TiV5C6 (C2/m) was studied in r2SCAN, where its elongation of the equilibrium morphology equals 1, its Wulff shape flatness equals 1, its ⟨γ⟩_Wulff equals 1.43 J m⁻², its formation energy of a 5 nm nanoparticle equals -0.488 eV atom⁻¹ and its sphericity Ψ of the equilibrium particle shape equals 0.81. Within r2SCAN, the BeAlVO4 (1 0 0) surface (Pnma) is found to have a r2SCAN energy change on adsorption of NH3 without dissociation of -1.29 eV. Within PBEsol, KHf2S4 (P21/m) is found to have a K0 of 40 GPa. Within HSEsol, CdCN2 (R-3m) is found to have a calculated electronic band gap of 3.61 eV. Within r2SCAN, Ba4Fe2Hf2O11 (P4/mmm) is found to have a shear modulus of 84 GPa and an E-modulus of 210 GPa. Ir9HgAl8 (P4/nmm) was studied in r2SCAN, where its ΔEf equals -0.89 eV atom⁻¹. TiO(SO4) (C2/c) was studied in HSE06, where its calculated electronic band gap equals 4.31 eV. Ba3(AsO4)2 (R-3m) was studied in HSE06, where its V/N equals 15.9 Å3/atom. As measured, it has a volume of 15.63 Å³/atom (diffraction). BaSr2AgCdS3F3 (P-4m2) was studied in r2SCAN, where its magnetic moment per atom equals 0.00 μB/atom. Within r2SCAN, the Ca6RuPd2 (0001) surface (P-62m) is found to have a γ_surf of 0.71 J m⁻². Within r2SCAN, against HSE06's band edges, a substitutional lithium impurity at the zinc site (Li_Zn) in RbLaZnTe3 (Cmcm) is found to have an acceptor level position above Ev of 0.31 eV, an energy separation between the deepest defect level and the nearest band edge of 0.31 eV and a classical carrier capture barrier ΔEb of 0.74 eV. A neutral Ni vacancy in Lu15Co16Ni17 (F-43m) (Ni-rich) was studied in r2SCAN, where its ΔEf equals 0.18 eV.